DFT results

PET-OMat-S (machine-learned potential) run on rhombohedral AsGaInN (space group R3m, rhombohedral), +2% biaxial strain in the (11-20) plane finished: strain energy per atom = 3.637 meV atom⁻¹, ⟨σ∥⟩ (tension positive) = 1.371 GPa
DFT (r2SCAN) run on OsFeNi6 (space group C2/m) finished: DOS within ~0.2 eV of EF = 1.095 states/eV per atom, spin polarisation near the Fermi level = -29.56 %, maximum site-projected spin moment = 3.254 μ_B
HSEsol run on RbKAu2 (space group Fm-3m), at 2 GPa finished: computed bandgap = 0.0 eV
DFT-PBE run on SSeTi, 2D form, on the lattice of MoSSe finished: mean nearest-neighbour (NN) spacing = 2.444 Å, vertical distance between the top and bottom atoms = 3.215 Å, average of the 6 shortest interatomic distances from the Ti site = 2.473 Å
DFT-PBE run on rhombohedral Li₂MnO₈V₃ (space group R3m, rhombohedral), at 2 GPa (remark: doubtful: the gap is so narrow that the bands may be inverted) finished: mh* (harmonic average over directions) = 2.315 mₑ
PET-OMAD-S (machine-learned potential) run on cubic O₃SrTi (space group Pm-3m, cubic) (remark: without LO-TO splitting) finished: highest Γ-point phonon frequency = 520 cm-1 [lab value: highest zone-centre phonon 546 cm⁻¹ (cubic perovskite, earlier experimental reports)]
DFT-PBEsol run on rhombohedral ordered NiGe₀.₂₅Si₀.₇₅ (space group R3, rhombohedral), +0.5% biaxial strain in the (0001) plane finished: volume = 12 Å^3/atom
DFT (r2SCAN) run on In4YSc3N8 (space group P3m1) finished: mh* (harmonic average over directions) = 1.985 mₑ
DFT-PBE run on tetragonal ordered W₀.₇₅Mo₀.₂₅O₃ (space group P4, tetragonal), -1.5% biaxial strain in the (001) plane finished: volume = 14 Å^3/atom
AM05 run on orthorhombic ordered Ti₀.₅Hf₀.₅O₂ (space group Cmmm, orthorhombic) finished: computed lowest direct bandgap = 2.264 eV
PET-MAD-S 1.6 (machine-learned potential) run on B3 AlAs, +1.5% uniaxial strain along [001] finished: volume = 23 Å^3/atom [lab value: unstrained AlAs (F-43m): volume 22.67 Å³/atom (diffraction)]
DFT (LDA) run on monoclinic NiSi₄TiZr₂ (space group Pm, monoclinic) finished: DOS within ~0.2 eV of EF = 0.511 states/eV per atom
rev-vdW-DF2 run on hexagonal B₅InN₃P₃ (space group P-6m2, hexagonal) finished: density = 2.977 g/cm³, mean nearest-neighbour (NN) spacing = 1.812 Å, a = 3.138 Å, c = 19.87 Å, average of the 3 shortest interatomic distances from the In site = 1.812 Å
DFT-PBE run on monoclinic Co₃GeRuSi (space group Pm, monoclinic) finished: ΔHf = -0.2 eV/atom
DFT-PBE run on orthorhombic Br₄CsKPd (space group Pmmm, orthorhombic), +4.5% shear strain between [100] and [010] finished: mean nearest-neighbour (NN) spacing = 2.787 Å, shortest bond length from K to its first coordination sphere = 3.441 Å, maximum first-shell bond length around potassium = 3.599 Å
revPBE run on tetragonal Al₆CuPt₂ (space group I4/mmm, tetragonal) finished: computed bandgap = 0.0 eV